{"formula": "C1 Ge5 Pb2", "sg": "P3m1", "xc": "MACE-MPA-0 (machine-learned potential)", "V/N [A^3/atom]": 24.2}
{"formula": "Ge1 Hf1 Pd1", "sg": "P4/nmm", "xc": "PET-MAD-S 1.6 (machine-learned potential)", "V/N [A^3/atom]": 18.3}
{"formula": "Al3 O6 Y1", "sg": "C2/m", "case": "(001) in-plane biaxial strain of -2.4%", "xc": "DFT (r2SCAN)", "V/N [A^3/atom]": 11.0}
{"formula": "ScAlO3 (scandium orthoaluminate)", "sg": "Cm", "case": "(100) in-plane biaxial strain of -0.75%", "experimental value": "unstrained ScAlO3 (Pnma): volume = 9.30 Å³/atom (293 K, diffraction)", "xc": "PET-OMat-S+D3(BJ) (machine-learned potential)", "V/N [A^3/atom]": 11.1}
{"formula": "ordered Sn0.25Ge0.25Si0.5O2", "sg": "P3", "xc": "DFT (r2SCAN)", "V/N [A^3/atom]": 17.8}
{"formula": "NaCl-type tin monoarsenide", "xc": "DFT-PBEsol", "V/N [A^3/atom]": 23.4}
{"formula": "ordered W0.75Mo0.25STe", "sg": "Pm", "case": "ε_[010] = +3%, uniaxial", "xc": "DFT (LDA)", "V/N [A^3/atom]": 21.4}
{"formula": "La1 Mg2 O6 Ta1", "sg": "R-3", "case": "(0001) in-plane biaxial strain of +2%", "xc": "DFT-PBEsol", "V/N [A^3/atom]": 13.1}
{"formula": "Sb1 Se5 Ta1", "sg": "I4mm", "xc": "DFT (r2SCAN)", "V/N [A^3/atom]": 47.5}
{"formula": "ordered ZnS0.5Se0.5", "sg": "Pmn21", "case": "(010) in-plane biaxial strain of +1.6%", "xc": "PBE+D3(BJ)", "V/N [A^3/atom]": 21.4}
{"formula": "theta-aluminium oxide", "case": "pressure: 10 GPa", "experimental value": "Al2O3 (C2/m) at ambient pressure: volume = 9.37 Å³/atom (diffraction)", "xc": "DFT-PBEsol", "V/N [A^3/atom]": 9.1}
{"formula": "zinc-blende aluminum monophosphide", "xc": "DFT (r2SCAN)", "V/N [A^3/atom]": 20.6}
{"formula": "Ge1 Hf5 N8", "sg": "I-4", "xc": "revPBE", "V/N [A^3/atom]": 13.5}
{"formula": "Al2PBr", "sg": "R-3m", "case": "at 2 GPa", "xc": "PET-OMat-S (machine-learned potential)", "V/N [A^3/atom]": 20.1}
{"formula": "Hg2 Sr1 Tl1", "sg": "Fm-3m", "xc": "DFT-PBEsol", "remark": "doubtful", "V/N [A^3/atom]": 26.7}
{"formula": "hexagonal gadolinium(III) oxide", "sg": "P-3m1", "experimental value": "Gd2O3 (Ia-3): volume = 15.80 Å³/atom (293 K, diffraction)", "xc": "DFT-PBEsol", "V/N [A^3/atom]": 13.9}